formula; symmetry; system; measured; theory; remark; calculated E_gap [eV]
SnSi6Ge7; R3; -; -; PBE0@PBE; -; 1.7
tetragonal PbMgF6; P4/mmm, no. 123; -; -; DFT-r2SCAN; -; 0.0
Ba3TiO5; I4/mcm; -; -; DFT-HSE06; -; 4.0
orthorhombic ordered Ge0.75Si0.25; Pmn2_1, no. 31; under uniaxial strain of +1.5% in the [001] direction, other dimensions fixed; -; DFT (LDA); doubtful: so small a gap may close between the k-points; 0.1
monoclinic Zn4Cu; C2/m, no. 12; -; -; AM05; -; 0.0
hexagonal InMo3Te3; P6_3/m, no. 176; -; band gap 0 eV (a metal, no gap); DFT-HSE06; -; 0.0
trigonal ordered Sn0.25Si0.75; P3m1, no. 156; -; -; DFT-r2SCAN; -; 0.2
tetragonal ordered Ga0.2Al0.8P; I-4m2, no. 119; -; -; DFT-HSE06; -; 2.3
monoclinic Al2Ga4InYN8; Cm, no. 8; -; -; mBJ; -; 2.8
HfPtS4; P2/m; -; -; DFT-HSE06; -; 1.3
tetragonal WZrO5; I4mm, no. 107; -; -; PBE0@PBE; -; 3.9
InGaScAlO6; R3; -0.5% uniaxial strain along [0001]; -; DFT-PBEsol; -; 3.1
WMoSe4; P-6m2; -2.25% uniaxial strain along [0001]; Mo0.5W0.5Se2 (monolayer, P63/mmc): optical gap 1.65 eV (monolayer, 12 K, photoluminescence); GFN1-xTB (tight binding); -; 1.0
monoclinic AlB3N4; Pm, no. 6; +2% uniaxial deformation along [100]; -; HSE06@PBE; -; 4.4
rutile GeO2; P42/mnm; +2% biaxial strain in the (100) plane, other dimensions held; unstrained GeO2 (rutile, P42/mnm): band gap 4.68 eV; GW (G0W0 from PBE); -; 2.3
ZrO2; P42/nmc; +1.2% uniaxial strain along [001]; unstrained ZrO2 (tetragonal, P42/nmc): band gap 5.8 eV; GW (G0W0 from PBE); -; 5.6